We ran HSE06 on a substitutional bismuth impurity at the titanium site in Hf$_{2}$TiSiO$_{8}$ (I$\bar{4}$m2) (1 in 4) and found that its calculated width of the largest electronic gap close to E$_{F}$ is 2.792 eV, its calculated electronic gap between occupied and empty levels is 1.728 eV, its net spin magnetic moment per cell is 1 μ_B and its highest spin magnetic moment among all atomic sites is 0.326 μ_B.
We ran HSE06 on neutral interstitial vanadium in VGeO$_{4}$ (I$\bar{4}$) (30-atom cell) (remark: doubtful) and found that its calculated width of the largest electronic gap close to E$_{F}$ is 0.838 eV.
When Bi substituting for Cd (site 3 of 4) in Cd4Zn2Se3Te3 (P3m1) (1 in 12) is calculated with HSE06, the calculated width of the largest electronic gap close to E$_{F}$ is 1.301 eV and the calculated electronic gap between occupied and empty levels is 0.000 eV.
We ran HSE06 on a substitutional iridium impurity at the niobium site (site 1 of 2) in triclinic BiNbO$_{4}$ (1 in 4) and found that its calculated width of the largest electronic gap close to E$_{F}$ is 1.548 eV, its calculated electronic gap between occupied and empty levels is 1.548 eV, its net spin magnetic moment per cell is 2 μ_B and its highest spin magnetic moment among all atomic sites is 0.838 μ_B. Experimentally, undoped BiNbO4 (P-1) has a band gap of 3.36 eV (powder, diffuse reflectance).
We ran GW (G0W0@r2SCAN) on neutral interstitial arsenic in Ga$_{5}$As$_{4}$Sb (I$\bar{4}$) (40-atom cell) and found that its calculated width of the largest electronic gap close to E$_{F}$ is 0.478 eV and its calculated electronic gap between occupied and empty levels is 0.478 eV.
We ran HSE06 on the neutral cadmium vacancy (site 3 of 3) in Cd$_{3}$Zn$_{4}$Te$_{7}$ (R3m) (42-atom cell) (remark: doubtful: the run may have ended in a false, metastable or unconverged electronic or spin state) and found that its calculated width of the largest electronic gap close to E$_{F}$ is 1.365 eV.
When a substitutional germanium impurity at the silicon site in TaIrSi (F$\bar{4}$3m) (1 in 16) is calculated with HSE06, the calculated width of the largest electronic gap close to E$_{F}$ is 1.443 eV and the calculated electronic gap between occupied and empty levels is 1.443 eV.
When AlSiP$_{3}$ (Pnma) is calculated with CAM-B3LYP, the calculated width of the largest electronic gap close to E$_{F}$ is 3.425 eV and the calculated electronic gap between occupied and empty levels is 3.425 eV.